Simulation summary

compound; space group; case; theory; remark; result; lab value
In-Ga-O in the amorphous phase (In:Ga at. ratio 1:5); -; "O atom (neighbours Ga at 1.98 Å (which has 4 O), Ga at 2.09 Å (4 O), In at 2.14 Å (6 O), In at 2.28 Å (5 O); 2.52 Å from the defect) at an O vacancy holding two H (charge 0; as two H on metals; the missing O was bonded to 1 In and 3 Ga; nearest metals Ga at 2.1 Å, Ga at 2.1 Å, In at 2.3 Å, Ga at 2.8 Å and In at 3.5 Å)"; DFT-r2SCAN; "such values missed their lab check; a learned potential made the glass"; "quadrupole coupling C_Q of ¹⁷O -2.07 MHz; field-gradient asymmetry η 0.73"; -
gas-phase conversion of InCl₃ to In(SiHCl₂)Cl₂ via silylation by SiH₂Cl₂ with release of HCl; -; -; transition-state theory with Eckart tunneling on r2SCAN-D4//ωB97X-D3(BJ); not checked against measurements; "log10 of the rate constant in cm³ molecule⁻¹ s⁻¹ (100 °C, high-pressure limit) -31.8; log10 of the rate constant in cm³ molecule⁻¹ s⁻¹ (200 °C, high-pressure limit) -28.2; log10 of the rate constant in cm³ molecule⁻¹ s⁻¹ (300 °C, high-pressure limit) -25.8; log10 of the rate constant in cm³ molecule⁻¹ s⁻¹ (400 °C, high-pressure limit) -24.0"; -
gaseous SnCl3Br; -; name: bromotrichlorotin; CCSD(T)//ωB97X-D3(BJ); not checked against measurements; "vertical ionization energy 11.47 eV; adiabatic ionization energy 10.91 eV; vertical electron affinity 1.33 eV; adiabatic electron affinity 2.43 eV; anion vertical detachment energy 3.59 eV"; -
GaN; -; interstitial Ta atom; DFT-HSE06; "a lower state may be missing; the guest may have taken a host atom's site; this method missed its lab check on levels"; "zero phonon line (hole capture at charge +2) 2.27 eV; relaxation energy (hole capture at charge +2) 0.57 eV; mean phonon energy (hole capture at charge +2) 72 meV; lower bound on the Huang Rhys factor (hole capture at charge +2) 8.0; classical barrier to nonradiative capture (hole capture at charge +2) 1.25 eV; emission peak if radiative (hole capture at charge +2) 1.69 eV"; -
the gas-phase reaction TiCl3(NH2) → TiCl2(NH2) + Cl; -; -; a collision-limit estimate on PBE0-D3(BJ); not checked against measurements; "log10 of an upper bound on the high-pressure rate constant in s⁻¹ (200 °C) -25.7; log10 of an upper bound on the high-pressure rate constant in s⁻¹ (300 °C) -18.4; log10 of an upper bound on the high-pressure rate constant in s⁻¹ (400 °C) -13.2"; -
hexagonal wurtzite Al₀.₆₇Sc₀.₃₃N with a cation-site Ti fraction of 8.33% and an anion-site C fraction of 8.33%; -; stress-free, one quasi-random Al28Sc16Ti4C4N44 cell; DFT-HSE06; the same calculation in r2SCAN+rVV10 missed its lab check; electromechanical coupling kt² 25.3 %; -
cyclopentadiene/Mo(110) adsorption system; -; -; rev-vdW-DF2; -; "shortest bond from adsorbate C to surface Mo 2.24 Å; longest C-C bond length within the adsorbate 1.52 Å"; -
ion-pair production in the gas phase (e + MoCl₂Br₃ → MoCl₂Br₂⁺ + Br⁻ + e); -; -; ωB97M-V//ωB97X-D3(BJ); not checked against measurements; thermochemical threshold energy at 0 K 6.53 eV; -
amorphous Ta2O5 with 4.7 OH per nm²; -; "H2 adsorbed on a full inhibitor layer of butanethiol (bound by BuSH + OH* → C4H9S* + H2O; 3.1 per nm²), 1.27 nm² cell, gas at 10 Pa"; transition-state theory on HSE06-D3(BJ)//r2SCAN+rVV10; "r2SCAN+rVV10 missed its lab check on layers' densities and losses; one patch of a glass that a learned potential made; the slab has a lower form"; log10 of the equilibrium fractional coverage by the intact molecule, ignoring reactions (250 °C) -8.7; -
AgScGe; P6̄2m; -; DFT-r2SCAN; -; "lattice constant a 6.885 Å; lattice constant c 4.028 Å"; a = 6.865 Å (Guinier powder X-ray diffraction)
Au self-diffusion in bulk fcc Au; -; -; DFT-r2SCAN; this method missed its lab check; "migration barrier of the Au vacancy 0.51 eV; migration barrier of the Au self-interstitial 0.01 eV"; -
gas-phase protolysis Mo(CH2CHCH2)Cp(CO)2 + HCOOH → Mo(CH2CHCH2)(HCOO)(CO)2 + CpH; -; -; transition-state theory with Eckart tunneling on ωB97M-V//ωB97X-D3(BJ); "this method missed its lab check on rates; part of the path wasn't followed, so the barrier may be higher"; "log10 of the rate constant in cm³ molecule⁻¹ s⁻¹ (100 °C, high-pressure limit) -36.6; log10 of the rate constant in cm³ molecule⁻¹ s⁻¹ (200 °C, high-pressure limit) -32.1; log10 of the rate constant in cm³ molecule⁻¹ s⁻¹ (300 °C, high-pressure limit) -29.1; log10 of the rate constant in cm³ molecule⁻¹ s⁻¹ (400 °C, high-pressure limit) -26.9"; -